Calculated properties

At the HSE06 level, hexagonal AuPt₅ in #189 shows a volume of 15.6 Å³ per atom.
At the PET-OMat-S (machine-learned potential) level, B3N2P in I-4m2 (+3% uniaxial strain along [100]) shows a volume of 7.8 Å³ per atom.
According to r2SCAN, orthorhombic CdMgSSe in #25 has a volume of 25.7 Å³ per atom.
According to r2SCAN, tetragonal Ge₂LaRhZn in #119 has a volume of 18.9 Å³ per atom.
At the r2SCAN+D3(BJ) level, monoclinic MgO₅SiTi in #9 shows a volume of 11.0 Å³ per atom.
At the WC level, tetragonal Ag₂CaS₄ in #88 shows a volume of 20.6 Å³ per atom.
At the PBEsol level, TiNbGaAl in Pmmm (-1% biaxial strain in the (100) plane) shows a volume of 15.6 Å³ per atom.
At the PBEsol level, tetragonal CsKMg₂Sb₂ in #99 shows a volume of 33.8 Å³ per atom.
According to PET-OMat-S (machine-learned potential), monoclinic Ca₃NbO₈V in #8 has a volume of 14.6 Å³ per atom.
At the MS1 level, half-Heusler PdSnZr shows a volume of 21.2 Å³ per atom. In experiments on it, the volume is 21.05 Å³/atom (diffraction).
At the MACE-MPA-0+D3(BJ) (machine-learned potential) level, orthorhombic Ba₂C₃ in #58 (remark: doubtful: it relaxed to a cell whose proportions differ from the given one's by over 8%) shows a volume of 22.6 Å³ per atom.
At the HSE06 level, cubic Al₄ErNb in #216 shows a volume of 17.6 Å³ per atom.
According to AM05, rhombohedral Ba₄HIN₂ in #166 has a volume of 27.5 Å³ per atom.
At the rVV10 level, triclinic Cl₄GaHg in #2 shows a volume of 27.0 Å³ per atom.
At the TM level, Sc2AsTe in P63/mmc (-1% biaxial strain in the (0001) plane) shows a volume of 22.1 Å³ per atom.
According to HSE06+D3(BJ), trigonal GeInSbSe in #156 has a volume of 27.9 Å³ per atom.
At the HSE06 level, orthorhombic FeMnNi₄Pt₂ in #21 shows a volume of 13.1 Å³ per atom.
At the PBEsol level, MgZnO2 in P3m1 (+1.5% uniaxial strain along [0001]) shows a volume of 11.9 Å³ per atom.
According to SCAN, tetragonal PtRh₃ in #139 has a volume of 13.8 Å³ per atom.
At the PET-OMat-S (machine-learned potential) level, tetragonal Al₄As₂PSb in #111 shows a volume of 24.4 Å³ per atom.
According to PET-OMat-S (machine-learned potential), monoclinic C₄Cs₂KPt₂Rb in #8 has a volume of 28.2 Å³ per atom.
According to BEEF-vdW, monoclinic Ag₂C₃CuN₃S₃ in #8 has a volume of 22.0 Å³ per atom.
At the HSE06 level, orthorhombic InPb in #70 shows a volume of 29.1 Å³ per atom.
According to r2SCAN-L, orthorhombic CMo in #63 has a volume of 11.3 Å³ per atom.
According to r2SCAN, cubic AlSe in #225 has a volume of 20.2 Å³ per atom.
At the rev-vdW-DF2 level, trigonal Mo₄Nb₃W₂ in #164 shows a volume of 16.3 Å³ per atom.
At the SG4 level, tetragonal CsInSe₂ in #119 shows a volume of 32.1 Å³ per atom.
At the r2SCAN level, orthorhombic Se₅Sn₄Sr in #71 (uniaxial [010] strain of -3%) shows a volume of 27.5 Å³ per atom.
At the HSE06+D3(BJ) level, monoclinic Hg₂SSe₃Te₂ in #8 ((001)-plane biaxial strain: -0.75%) shows a volume of 25.1 Å³ per atom.
At the HSE06 level, cubic HLi₃Se in #221 shows a volume of 12.0 Å³ per atom.
According to PBEsol, Ba2SrMoO6 in Fm-3m has a volume of 15.6 Å³ per atom.
At the PBEsol level, tetragonal In₂Mg₆Sr in #123 shows a volume of 25.4 Å³ per atom.